First-principles data

Experimentally, unstrained CuInSe2 (chalcopyrite, I-42d) has a = 5.78, c = 11.6 Å and a density of 5.77 g/cm³. Calculations on α-copper indium diselenide (+1% biaxial strain parallel to (001)) with DFT-PBEsol yield a lattice constant a of 5.825 Å, a lattice constant c of 11.45 Å, a density of 5.749 g/cm³, a mean distance to the nearest neighbour of 2.457 Å, a shortest distance from Cu to its first shell of neighbours of 2.402 Å and a longest distance from Cu to its first shell of neighbours of 2.402 Å. With DFT (LDA), we obtain for AgAl (P-6m2) (-0.8% biaxial strain in the (0001) plane) a lattice constant a of 2.874 Å, a lattice constant c of 4.363 Å, a density of 7.174 g/cm³, a mean distance to the nearest neighbour of 2.741 Å, a shortest distance from Ag to its first shell of neighbours of 2.741 Å and a longest distance from Ag to its first shell of neighbours of 2.874 Å. Calculations on HfZrTi2O8 (C222) with DFT (r2SCAN) yield a lattice constant a of 5.507 Å, a lattice constant b of 10.11 Å, a lattice constant c of 5.507 Å, a density of 5.344 g/cm³ and a mean distance to the nearest neighbour of 1.985 Å. Experiment gives Sb2Te3 (R-3m) a = 4.267, c = 30.468 Å (rhombohedral layered tetradymite type, 300 K, hexagonal setting, powder XRD) and a density of 6.52 g/cm³ (rhombohedral, 298 K). With PBE+D3(BJ), we obtain for antimony telluride (R-3m, #166) a lattice constant a of 4.264 Å, a lattice constant c of 29.74 Å, a density of 6.662 g/cm³, a mean distance to the nearest neighbour of 3.029 Å, a shortest distance from Te to its first shell of neighbours of 3.000 Å and a longest distance from Te to its first shell of neighbours of 3.145 Å. With DFT-PBE, we obtain for Fe3NiB4 (Cm, #8) (+1% [100] uniaxial strain) a lattice constant a of 5.823 Å, a lattice constant b of 5.948 Å, a lattice constant c of 3.963 Å, a density of 7.003 g/cm³, a mean distance to the nearest neighbour of 1.963 Å and a shortest distance from Ni to its first shell of neighbours of 2.111 Å. Calculations on Ag3Cu3Sn2 (Amm2) (-0.8% biaxial strain in the (001) plane) with DFT-PBEsol yield a lattice constant a of 4.421 Å, a lattice constant b of 5.744 Å, a lattice constant c of 10.15 Å, a density of 9.689 g/cm³, a mean distance to the nearest neighbour of 2.711 Å and a shortest distance from Ag to its first shell of neighbours of 2.731 Å. With PBE+D3(BJ), we obtain for AgAuI2 (P3m1, #156) a lattice constant a of 4.370 Å, a lattice constant c of 14.68 Å, a density of 7.641 g/cm³ and a mean distance to the nearest neighbour of 2.861 Å. Calculations on Hf2Ti2AlN3 (P6_3/mmc, #194) (+2% biaxial strain parallel to (0001)) with DFT (r2SCAN) yield a lattice constant a of 3.163 Å, a lattice constant c of 23.66 Å, a density of 8.453 g/cm³, a mean distance to the nearest neighbour of 2.268 Å, a shortest distance from Hf to its first shell of neighbours of 2.208 Å and a longest distance from Hf to its first shell of neighbours of 2.276 Å. Calculations on LaScIn6 (P4/mmm, #123) with DFT-PBEsol yield a lattice constant a of 4.600 Å, a lattice constant c of 9.113 Å, a density of 7.517 g/cm³, a mean distance to the nearest neighbour of 3.176 Å, a shortest distance from In to its first shell of neighbours of 3.151 Å and a longest distance from In to its first shell of neighbours of 3.326 Å. With PBE+D3(BJ), we obtain for ordered Sn0.75Si0.25Se2 (P-3m1, #164) a lattice constant a of 3.747 Å, a lattice constant c of 24.07 Å, a density of 5.765 g/cm³ and a mean distance to the nearest neighbour of 2.669 Å. Measurements on unstrained CdGeAs2 (chalcopyrite, I-42d) find a density of 5.6 g/cm³ (298 K, crystalline). Calculations on cadmium germanium arsenide (Aem2, #39) (+0.8% biaxial strain parallel to (100)) with DFT (r2SCAN) yield a lattice constant a of 8.381 Å, a lattice constant b of 8.450 Å, a lattice constant c of 11.65 Å, a density of 5.393 g/cm³, a mean distance to the nearest neighbour of 2.474 Å and a shortest distance from Cd to its first shell of neighbours of 2.606 Å. Experimentally, unstrained CdS (cubic, F-43m) has a = 5.82 Å (X-ray diffraction) and a density of 4.82 g/cm³. With DFT-PBE, we obtain for cubic cadmium sulfide (F-43m, #216) (+2% [111] uniaxial strain) a lattice constant a of 5.933 Å, a density of 4.597 g/cm³, a mean distance to the nearest neighbour of 2.566 Å, a shortest distance from S to its first shell of neighbours of 2.566 Å, a longest distance from S to its first shell of neighbours of 2.578 Å and a mean transverse strain of -0.574 %.